DFT results

Within PET-OMAD-S (machine-learned potential), neutral antisite Au on the Rh sublattice (AuRh) in RhAu$_2$Zn$_3$ [P4/mmm] (24-atom supercell, elemental reference states) is found to have an energy of formation of 0.5 eV.
ErAgTe$_2$ [P$\bar{4}$2$_1$m] was studied in PBEsol+U+SOC, where its magnetic moment equals 0.7 μB/atom.
Ta$_2$Ru (101) [P4/mmm] (d$_{slab}$ = 12.1 Å) was studied in AM05 (remark: doubtful: it includes the strain energy of another functional's geometry), where its specific surface energy equals 3.3 J/m^2.
Pt$_8$Ni (001) [I4/mmm] (d$_{slab}$ = 3.9 Å) was studied in MEAM (force field), where its specific surface energy equals 2.2 J/m^2.
InGa3Se3S [Pm] was studied in PET-OMat-S+D3(BJ) (machine-learned potential), where its lowest q = 0 optical phonon frequency ν$_{opt}$ (minus sign if imaginary) equals 19.00 1/cm.
Within DFT-LDA, Sc2Pd2Ge3 [Cmcm] is found to have a computed energy gap of 0.0 eV.
MgHgGePbP$_4$ [I$\bar{4}$] was studied in PBE0, where its computed energy gap equals 1.5 eV.
Within r²SCAN, Al$_2$Ga$_3$Sb$_3$Se$_3$ [Pmm2] is found to have a hole effective mass (harmonic mean over directions) of 0.244 m0 and an energy of mixing ΔE$_{mix}$ (reference states: Al$_5$Sb$_3$Se$_3$ and Ga$_5$Sb$_3$Se$_3$, both in space group Pmm2) of 21.97 meV/atom.
Within GAM, the (10-10) surface of Ni2AuCuSn4 [P-3m1] (7.0 Å film) is found to have a work function Φ of 4.0 eV.
TiV$_3$ (100) [P4/nmm] (d$_{slab}$ = 7.5 Å) was studied in GGA-PBEsol, where its D(E) averaged from about 0.2 eV below to about 0.2 eV above E$_F$ equals 1.308 states/eV per atom.
Within HSE, a Fe atom occupying an Au lattice site ($\mathrm{Fe_{Au}}$) in A15 V$_3$Au (1 out of 8) is found to have a D(E) averaged from about 0.4 eV below to about 0.4 eV above E$_F$ of 0.777 states/eV per atom.
Within HISS+SOC, a (100) slab of K$_2$CaBr$_4$ (ca. 12 Å thick, in the ordered crystal's own setting, outermost Br sites occupied by Cl) is found to have a computed energy gap of 5.8 eV.
A (100) film of Ru3CoAl4 (about 8 Å thick ({110} on the underlying cubic axes), with Cu for the outermost Al) was studied in GGA-PBEsol, where its D(E) averaged from about 0.2 eV below to about 0.2 eV above E$_F$ equals 1.162 states/eV per atom, its near-E$_F$ spin polarization equals -8.36 % and its maximum local spin moment equals 1.613 μ_B.
hexagonal GeO$_2$ was studied in GGA-PBEsol, where its elastic constant C$_{44}$ equals 31.72 GPa, its Poisson's ratio from the Hill-averaged bulk and shear moduli equals 0.231, its longitudinal wave velocity of the polycrystalline aggregate equals 4.115 km s⁻¹, its aggregate shear-wave velocity V$_S$ equals 2.435 km s⁻¹ and its Debye characteristic temperature from elastic data equals 336.3 K. In the lab, it shows a C44 of 38.6 GPa (single crystal, Brillouin scattering), a longitudinal speed of sound of 4.1 km/s (α-quartz, polycrystal) and a transverse speed of sound of 2.55 km/s (α-quartz, polycrystal). In the lab, GeO2 (amorphous) shows a Poisson's ratio of 0.192. In the lab, GeO2 (tetragonal, P42/mnm) shows a Debye temperature of 870 K.
Within TPSS, Cr$_2$O$_3$ [Immm] (remark: not the ground state) is found to have a maximum local spin moment of 2.827 μ_B. Measurements on Cr2O3 (R-3c) find an ordered moment of 2.76 μB (for Cr, extrapolated to 0 K).
A 2D sheet of gamma-PdCl$_2$ (2L) was studied in r²SCAN+rVV10, where its hole effective mass (harmonic mean over directions) equals 1.274 m0.
In$_3$Ga$_2$AsSb$_4$ (100) [Imm2] (d$_{slab}$ = 4.4 Å) was studied in GGA-PBEsol, where its valence band maximum below the vacuum level equals 4.8 eV.
Within SevenNet-0 (machine-learned potential), Tl$_2$Cu$_2$SnSe$_4$ [Fmm2] (remark: without LO-TO splitting) is found to have a highest-frequency Γ mode without LO–TO splitting of 203 1/cm.
A Pd atom occupying a Li lattice site (PdLi) in KLi$_2$AcBi$_2$ [P$\bar{3}$m1] (1 out of 8) was studied in HSE, where its computed largest gap near E$_F$ equals 0.655 eV and its computed occupied-unoccupied gap equals 0.000 eV.
Zr$_2$V$_3$Pt (10$\bar{1}$0) [P6$_3$/mmc] (d$_{slab}$ = 8.8 Å) was studied in r²SCAN, where its specific surface energy equals 2.4 J/m^2.
Within TM, Co$_5$Ag$_2$Cu [P3m1] (remark: doubtful: it includes the strain energy of another functional's geometry) is found to have a ΔH$_f$ of 0.3 eV/atom.
A Nb atom occupying an In lattice site (NbIn) (site 2 of 2) in Ti$_2$In$_5$ [P4/mbm] (5% Nb substitution) was studied in HSE, where its D(E) averaged from about 0.4 eV below to about 0.4 eV above E$_F$ equals 0.518 states/eV per atom.
In$_3$Ga$_3$P$_2$As$_4$ [P1] was studied in HSE, where its computed largest gap near E$_F$ equals 0.682 eV and its computed occupied-unoccupied gap equals 0.682 eV.
Al2SeSTe [No. 9] was studied in r²SCAN, where its G$_{VRH}$ equals 21.19 GPa, its Young's modulus (Voigt–Reuss–Hill average) equals 51.22 GPa, its energy of mixing ΔE$_{mix}$ (reference states: Al$_2$Se$_2$Te and Al$_2$S$_2$Te, both in space group I41md) equals 1.235 meV/atom, its Poisson's ratio from the Hill-averaged bulk and shear moduli equals 0.208, its longitudinal wave velocity of the polycrystalline aggregate equals 4.016 km s⁻¹ and its aggregate shear-wave velocity V$_S$ equals 2.437 km s⁻¹.